DFT results

Al2 F7 S2 Sc2 [I4/mmm, no. 139]
functional: r²SCAN
shear modulus: 65 GPa
Young's modulus: 162 GPa

bismuth dioxide (BiO2) [P21, no. 4]
functional: r²SCAN
shear modulus: 39 GPa
Young's modulus: 103 GPa

B2 Cl1 Mg2 N5 Y2 [R-3m, no. 166]
functional: r²SCAN
formation energy: -1.5 eV/atom

Au1 Cs1 Cu4 P2 Pd1 [P4/mmm, no. 123]
functional: r²SCAN
shear modulus: 23 GPa
Young's modulus: 61 GPa

silica (SiO2) [I41/amd, no. 141]
functional: HSE
calculated band gap: 7.5 eV
experiment: SiO2 (amorphous, fused silica): band gap = 9.0 eV (298 K)

molybdenum digermanide (MoGe2) [Fddd, no. 70]
functional: r²SCAN
density: 8.72 g/cm³
energy above competing phases: 149 meV/atom
cohesive energy: 4.46 eV/atom
states at Fermi level: 0.08 per eV per atom
experiment: MoGe2 (β, MoSi2 type, I4/mmm): density = 8.91 g/cm³ (calculated from X-ray cell)

Cl2 Cs1 F4 Rb1 Te1 [P-1, no. 2]
functional: HSE
calculated band gap: 5.1 eV

V5GaC2 [Immm]
functional: r²SCAN
density: 6.39 g/cm³
energy above competing phases: 48 meV/atom
cohesive energy: 5.66 eV/atom
states at Fermi level: 0.39 per eV per atom

HfMo7N12 [Cm], (112) surface
functional: r²SCAN
surface energy: 1.7 J/m2

MgCuAl2GeAs3S2 [C222]
functional: r²SCAN
shear modulus: 34 GPa
Young's modulus: 88 GPa

Hf3 Hg2 N5 Pb1 Sc3 [R3m, no. 160]
functional: GGA-PBEsol
formation energy: -1.5 eV/atom

Pd1 S8 Ta4 [P63/mmc, no. 194]
functional: r²SCAN
largest atomic moment: 0.45 μB
magnetisation: 0.06 T
size of the spin polarisation at Fermi level: 2 %
lead of parallel spins over the best other order: 8 meV per magnetic atom

FeCo2Pt3 [Cmmm]
functional: r²SCAN
net magnetic moment: 1.4 μB/atom

bismuth sulfide (Bi2S3) [P-3c1, no. 165]
functional: r²SCAN+rVV10
volume: 27 Å³/atom
experiment: Bi2S3 (Pnma): volume = 25.36 Å³/atom (diffraction)

F22 Kr1 Nb4 [P-1, no. 2]
functional: HSE
calculated least direct gap: 5.60 eV

tetragonal scheelite bismuth vanadate [I41/a, no. 88], element: O, temperature: 1200, vacancies: 2
functional: PET-MAD corrected by r²SCAN, by classical dynamics
activation energy of O's diffusion with 2% of its sites empty, in dynamics under a potential corrected by DFT: 1.06 eV

Ta4 Zn1 [P21/m, no. 11]
functional: r²SCAN
calculated band gap: 0.0 eV

Pb1 Ru4 Sn1 Zr2 [P4/mmm, no. 123]
functional: r²SCAN
shear modulus: 105 GPa
Young's modulus: 269 GPa

B1 Bi1 Hf7 O32 Si7 [Pmm2, no. 25]
functional: r²SCAN+rVV10
net magnetic moment: 0.0 μB/atom

K2 Pt3 S4 [Fmmm, no. 69]
functional: r²SCAN
net magnetic moment: 0.0 μB/atom

Ac1 Al2 Bi1 O6 [Imm2, no. 44]
functional: HSE
volume: 11 Å³/atom

MnCoP [Pnma], (112) surface
functional: r²SCAN
surface energy: 1.7 J/m2

O6 Sb1 Sc1 Sn1 [P42nm, no. 102]
functional: r²SCAN
shear modulus: 101 GPa
Young's modulus: 259 GPa

Li2GaAl3O4N2 [Pmc21]
functional: r²SCAN+rVV10
formation energy: -2.4 eV/atom

ScSiTe3 [R-3]
functional: r²SCAN+rVV10
formation energy: -0.8 eV/atom

Hf5 Os12 Re12 [I-43m, no. 217], Cu as a dilute alloying solute
functional: r²SCAN
heat of solution of Cu: 0.60 eV
heat of solution of Cu at saturation: 0.60 eV
change of volume by one atom of Cu: -5.1 Å³
excess of the heat at saturation over that from the element: 0.00 eV

Co4 Mn9 O26 [P3c1, no. 158]
functional: r²SCAN+U+rVV10
barrier to sliding: 0.21 meV/Å²
barrier to sliding, at the harder gap if there are two: 0.21 meV/Å²

Cu2Al [Cmcm]
functional: r²SCAN
formation energy: -0.2 eV/atom
experiment: Cu2Al (γ): formation enthalpy = -68.9 kJ/mol

As2 Ca3 Cd1 S2 Zn1 [P2/m, no. 10]
functional: r²SCAN+rVV10
formation energy: -1.5 eV/atom

Na2 P1 Pt3 [R-3m, no. 166]
functional: r²SCAN
density: 11.25 g/cm³
energy above competing phases: 9 meV/atom
cohesive energy: 4.34 eV/atom
states at Fermi level: 0.28 per eV per atom

Mo5 S10 Se20 W4 [C2, no. 5], (001) facet
functional: HSE06, as a correction to r²SCAN+rVV10
ionisation energy by HSE06 at the most stable face: 5.82 eV
electron affinity by HSE06: 3.89 eV

KNa11BiNb3O16 [Cm]
functional: r²SCANh
volume: 13 Å³/atom